Computed values

1. 3C-SiC [F-43m]: Tersoff (force field) cell volume per atom 10.4 Å³ per atom [lab value: volume = 10.35 Å³/atom (diffraction)]
2. CsAu [Pm-3m], +1.2% biaxial strain in the (110) plane: RPBE+D3 cell volume per atom 47.2 Å³ per atom [lab value: unstrained CsAu (Pm-3m): volume = 38.60 Å³/atom (293 K, diffraction)]
3. rock-salt CaTe: GGA-PBEsol cell volume per atom 31.2 Å³ per atom [lab value: volume = 31.93 Å³/atom (diffraction)]
4. CdCN2 [R-3m]: PET-OMAD-S (machine-learned potential) cell volume per atom 13.1 Å³ per atom [lab value: volume = 13.10 Å³/atom (diffraction)]
5. γ-TiAl: EAM (force field) cell volume per atom 17.4 Å³ per atom
6. fluorite-type PtGa2 [Fm-3m]: GGA-PBE cell volume per atom 18.1 Å³ per atom [lab value: volume = 17.21 Å³/atom (diffraction)]
7. Mo2ZrCN2 [P3m1]: GGA-PBEsol cell volume per atom 10.6 Å³ per atom
8. antifluorite Li2Se [Fm-3m], ε_biax = +1% in the (001) plane: SevenNet-0 (machine-learned potential) cell volume per atom 18.8 Å³ per atom [lab value: unstrained Li2Se (Fm-3m): volume = 18.05 Å³/atom (diffraction)]
9. ordered LaSb0.5P0.5 [P4/mmm]: TPSS cell volume per atom 31.4 Å³ per atom
10. β-Sn [I41/amd], +0.8% biaxial strain in the (001) plane: GFN1-xTB (tight binding) cell volume per atom 22.6 Å³ per atom [lab value: unstrained Sn (I41/amd): volume = 27.06 Å³/atom (298 K, diffraction)]
11. CsCl-type YCu: r²SCAN cell volume per atom 20.8 Å³ per atom
12. Hf2Li [I4/mmm]: RPBE cell volume per atom 21.5 Å³ per atom
13. Ru2CuNi [P3m1]: GGA-PBE cell volume per atom 13.0 Å³ per atom
14. Al [Fmmm]: WC cell volume per atom 18.4 Å³ per atom [lab value: Al (Fm-3m): volume = 16.60 Å³/atom (diffraction)]
15. LaRhSi3 [I4mm]: r²SCAN cell volume per atom 18.0 Å³ per atom
16. AuIn2 [Fm-3m], at 3 GPa: GGA-PBEsol cell volume per atom 22.3 Å³ per atom [lab value: AuIn2 (Fm-3m) at ambient pressure: volume = 22.91 Å³/atom (diffraction)]
17. rock-salt CaS, ε_biax = -0.75% in the (001) plane: GGA-PBEsol cell volume per atom 22.0 Å³ per atom [lab value: unstrained CaS (Fm-3m): volume = 23.03 Å³/atom (diffraction)]
18. B2 MgAg, under 10 GPa pressure: PET-MAD-S 1.6 (machine-learned potential) cell volume per atom 16.0 Å³ per atom [lab value: MgAg (Pm-3m) at ambient pressure: volume = 16.85 Å³/atom (diffraction)]
19. Pb2SnS2Se [I4/mmm], ε_biax = +0.75% in the (001) plane: SCAN cell volume per atom 26.8 Å³ per atom
20. face-centered cubic Ir: GGA-PBEsol cell volume per atom 14.1 Å³ per atom [lab value: volume = 14.15 Å³/atom (diffraction)]
21. GaBP2 [R3m], uniaxial strain ε = +3% along [11-20]: GGA-PBEsol cell volume per atom 15.9 Å³ per atom
22. rock-salt LaAs: DFT-LDA cell volume per atom 27.9 Å³ per atom [lab value: volume = 29.09 Å³/atom (diffraction)]
23. CuAl2-type AgIn2: GGA-PBE cell volume per atom 23.6 Å³ per atom [lab value: volume = 22.17 Å³/atom (diffraction)]
24. CaPd2P2 [Fmmm]: DFT-LDA cell volume per atom 15.9 Å³ per atom